Simulation summary

With r²SCAN, we obtain for Cs2Au6Se3S in Cm a frequency of the lowest Γ-point optical mode (negative values denote imaginary frequencies) of 15.97 cm^-1.
With HISS, we obtain for rhombohedral Au5Sn in R32 (ε = +1.5% along [0001], all other strain components zero) a density of electronic states g(E) within roughly 0.2 eV on either side of the Fermi level of 0.196 states/eV per atom.
Calculations on Ca4N2ClI in P-6m2 (-3% uniaxial strain along [11-20]) with GGA-PBEsol yield a frequency of the lowest Γ-point optical mode (negative values denote imaginary frequencies) of 63.26 cm^-1.
With vdW-DF3-opt2, we obtain for orthorhombic CGe3PbSi3 in Pmm2 ((100)-plane biaxial strain: +2.4%) a theoretical VBM–CBM gap of 0.0 eV.
With PBEsol+SOC, we obtain for tetragonal Br2Cl4MoRb2 in I4/mmm a theoretical VBM–CBM gap of 0.0 eV.
Calculations on trigonal CdSe3TeZn3 in P3m1 (same cell size and shape as MgZn3Se3Te) with r²SCAN yield a ⟨d_NN⟩ of 2.487 Å and a mean Cd-site bond distance (CN = 4) of 2.603 Å.
With vdW-DF2, we obtain for NaInS2 in R-3m a volume per atom of 23 Å³ per atom. Measurements on it find a volume of 20.76 Å³/atom (diffraction).
With r²SCAN, we obtain for rhombohedral AlLu2O6Y in R-3 (remark: doubtful) a harmonic mean of the directional hole effective masses of 2.211 m_e.
With GGA-PBEsol, we obtain for trigonal Al4BGa3N8 in P3m1 a static dielectric constant of 13.
With r2SCAN0, we obtain for monoclinic As3In5P2 in Cm (under 1.5 GPa) a theoretical VBM–CBM gap of 1.8 eV. Experiment gives As3In5P2 (alloy, F-43m) a band gap of 0.79 eV (film, 77 K, photoluminescence).
Calculations on tetragonal AgCuPbTe4Zn in I-4 with HISS yield a theoretical VBM–CBM gap of 0.0 eV.
Calculations on stannite Ag2GeS4Zn with GGA-PBEsol yield a volume per atom of 21 Å³ per atom.
With vdW-DF2, we obtain for LaYSbO2 in I4mm a formation energy from the elements of -3.0 eV atom⁻¹.
Calculations on rhombohedral AsSe3Tl3 in R3m with OFR2 yield a theoretical VBM–CBM gap of 0.6 eV. In experiments on it, the band gap is 1.3 eV.
Calculations on orthorhombic Mg2OS in Cmmm with r²SCAN yield a formation energy from the elements of -2.2 eV atom⁻¹.
With r2SCAN+D3(BJ), we obtain for monoclinic H2S3SeY2 in Pm a volume per atom of 22 Å³ per atom.
Calculations on SrHgSn in P63mc (+1% uniaxial strain along [0001]) with rev-vdW-DF2 yield a volume per atom of 30 Å³ per atom.
With GGA-PBEsol, we obtain for hexagonal HfNScSn in P-6m2 a B_0 of 139 GPa.
Calculations on cubic AgCdH6Ir in F-43m with LDA (VWN) (remark: doubtful) yield an electron effective mass m* of 0.65 m_e.
Calculations on A15 NiV3 with GGA-PBEsol (remark: without LO-TO splitting) yield an ω_max(Γ) of 336 cm^-1.
Calculations on Ba3HfTiSnO9 in P3m1 with GGA-PBEsol yield a frequency of the lowest Γ-point optical mode (negative values denote imaginary frequencies) of 89.38 cm^-1, a mean electronic dielectric constant ε_∞ of 5.149, a n_∞ (orientational average) of 2.269 and a refractive index difference n_e − n_o of -0.012.
Calculations on tetragonal CaHfIr2Zr in I-4m2 with r2SCAN+SOC yield a volume per atom of 22 Å³ per atom.
Calculations on tetragonal InMg3Pd2 in P4/mmm with MACE-MPA-0 (machine-learned potential) yield an isotropic shear modulus μ (Hill approximation) of 24.18 GPa, a polycrystalline Young's modulus (Hill) of 63.76 GPa, an elastic stiffness constant C11 of 89.72 GPa, an elastic stiffness constant C12 of 45.11 GPa, an elastic stiffness constant C13 of 51.45 GPa and an elastic stiffness constant C33 of 61.23 GPa.
Calculations on orthorhombic AgAl3Cu2ScZr2 in Amm2 with PET-OMAD-S (machine-learned potential) (remark: without LO-TO splitting) yield an ω_max(Γ) of 323 cm^-1.
With TPSSh, we obtain for monoclinic Pb3S2Se4Sn3 in C2 ((010)-plane biaxial strain: -0.5%) (remark: doubtful: the run may have ended in a false, metastable or unconverged electronic or spin state) a theoretical smallest valence-to-conduction band gap at the same k-point of 0.193 eV.
With rVV10, we obtain for trigonal Hf3SSe9Zr2 in P3m1 a volume per atom of 26 Å³ per atom.
Calculations on β-cristobalite SiO2 in I-42d (+1.5% shear strain between [110] and [001]) with non-SCC DFTB (tight binding) yield an elastic strain energy of 0.250 meV atom⁻¹ and a shear stress of 0.389 GPa.
With HSE, we obtain for TiSiC2 in P3m1 (at 12 GPa) a theoretical smallest valence-to-conduction band gap at the same k-point of 1.679 eV.
Calculations on BaLa2Zn2 in Cmmm with HSE yield a theoretical VBM–CBM gap of 0.0 eV.
Calculations on tetragonal HfScSn in P4/nmm with r²SCAN yield a volume per atom of 23 Å³ per atom.
With r²SCAN, we obtain for orthorhombic AgPSe in Pnma a mass density of 5.308 g/cm3, a ⟨d_NN⟩ of 2.291 Å, a unit-cell parameter a of 12.41 Å, a cell parameter along the b axis of 3.652 Å, a cell parameter along the c axis of 6.012 Å and a mean P-site bond distance (CN = 4) of 2.319 Å.
With HSE, we obtain for monoclinic Ca5O6V in C2/m (remark: not the ground state) a volume per atom of 13 Å³ per atom.